Simulation summary

compound & symmetry & case & functional & theoretical lowest direct bandgap [eV] & experimental value \\
\hline
monoclinic K$_{2}$SnCl$_{6}$ & - & +2.4% biaxial strain parallel to (010) & HSE06@PBE & 4.257 & - \\
In2Al2S3Se & Pm & +0.75% biaxial strain in the (010) plane & HSE06@PBE & 2.694 & - \\
moissanite-6H (SiC) & - & - & revPBE & 3.171 & SiC (3C, F-43m): smallest direct gap 5.8 eV (X5v-X1c critical point transition, assigned with band calculation, reflectivity) \\
beta-TaNO & P2$_{1}$/c & - & PBEsol & 2.075 & smallest direct gap 2.67 eV (powder, optical) \\
W3MoS2Se6 & Pm & -1.5% uniaxial strain along [010] & LDA & 1.059 & - \\
Ba$_{3}$ICl$_{5}$ & - & atomically thin sheet, keeping the Pb$_{3}$ICl$_{5}$ lattice & HSE06@PBE & 5.322 & - \\
cadmium iodide (CdI$_{2}$) & P4$_{2}$/nmc & - & LDA (VWN) & 1.851 & CdI2 (P63mc): smallest direct gap 3.8 eV (at an unstated temperature, by optical reflectivity, on a single crystal) \\
FeOCl-type ZrNBr & - & - & r2SCAN & 2.241 & - \\
PbGe2SiO8 & Cmmm & on the lattice of SnGe2SiO8 & HSE06@PBE & 3.048 & - \\
LiNbWO6 & R3 & - & HSE06@PBE & 4.576 & - \\
LaYLu2O6 & Pm & - & revPBE & 3.601 & - \\
copper indium gallium selenide (Cu$_{3}$In$_{2}$GaSe$_{6}$) & P-4m2 & under biaxial strain of +1% in the (001) plane, other dimensions fixed & PBE0 & 1.358 & - \\
PbCdS2 & R-3m & - & HSE06 & 1.771 & - \\
potassium lithium tantalum oxide (KLiTa$_{2}$O$_{6}$) & R3m & - & LAK & 2.268 & - \\
K$_{2}$Ag$_{2}$SeTe & P4mm & - & HSE06 & 1.253 & - \\
tin oxide (Sn$_{5}$O$_{6}$) & P2$_{1}$/c & uniaxial [001] strain of +2.4% & PBE0 & 3.210 & - \\